Formula  Space group  Case  Method  Cell volume per atom [Å^3/atom]  lab value
lithium indate (LiInO2)  I41/amd, #141  +1% (001) biaxial strain  GGA-PBEsol  11  -
KLaS2  R-3m  +4.5% biaxial strain in the (0001) plane  PBEsol+D3(BJ)  28  unstrained KLaS2 (R-3m): volume 28.79 Å³/atom (300 K, diffraction)
cubic strontium difluoride  Fm-3m, #225  -  PBE+D3  17  volume 15.54 Å³/atom (diffraction)
HfTaN2  P-6m2, #187  -  r²SCAN  11  -
rock-salt scandium monophosphide  Fm-3m, #225  -  GGA-PBEsol  18  volume 18.74 Å³/atom (diffraction)
AlB2N2P  I-4m2, #119  -1.2% (001) biaxial strain  LDA  9  -
TiWAlC  P-6m2  -  PET-OMAD-S (machine-learned potential)  13  -
rock-salt caesium chloride  -  -  LDA  39  volume 43.24 Å³/atom (diffraction)
A15 Mo3Ga  Pm-3n, #223  -  r²SCAN  15  volume 15.05 Å³/atom (45 K, diffraction)
AlIrAgCu  P3m1, #156  -  r²SCAN  14  -
tetragonal LaOCl  P4/nmm  -  r²SCAN  20  volume 19.47 Å³/atom (293 K, diffraction)
AlTaCN  P3m1, #156  -  optB86b-vdW  13  -
Ca4TeS3  Pm-3m  -  GGA-PBE  26  -
wurtzite zinc monoxide  -  uniaxially strained by +1% along [0001]  LDA+U  11  unstrained ZnO (P63mc): volume 11.90 Å³/atom (298 K, diffraction)
B1 yttrium monosulphide  -  +1.6% (001) biaxial strain  r²SCAN  22  unstrained YS (Fm-3m): volume 20.65 Å³/atom (diffraction)
antifluorite sodium monosulfide  -  under 1.5 GPa pressure  GGA-PBEsol  22  Na2S (Fm-3m) at ambient pressure: volume 23.39 Å³/atom (diffraction)
B4 magnesium monoxide  -  -  PET-MAD-S 1.6 (machine-learned potential)  12  MgO (Fm-3m): volume 9.34 Å³/atom (diffraction)
Al2Ti  Immm, #71  -  GGA-PBEsol  16  Al2Ti (Cmmm): volume 16.09 Å³/atom (diffraction)
elemental barium (Ba)  Im-3m, #229  -  optB86b-vdW  58  volume 63.44 Å³/atom (300 K, diffraction)
TiCoCu2  P4mm, #99  -  LDA  12  -
B2AsSb  R3m, #160  -  GGA-PBEsol  16  -
B1 strontium monoxide  -  -  GGA-PBEsol  17  volume 17.18 Å³/atom (diffraction)
TiMo  Pm-3m, #221  -  PET-OMAD-S (machine-learned potential)  15  -
zinc-blende indium monophosphide  F-43m, #216  +1.5% (001) biaxial strain  PET-MAD-S 1.6 (machine-learned potential)  26  unstrained InP (F-43m): volume 25.03 Å³/atom (diffraction)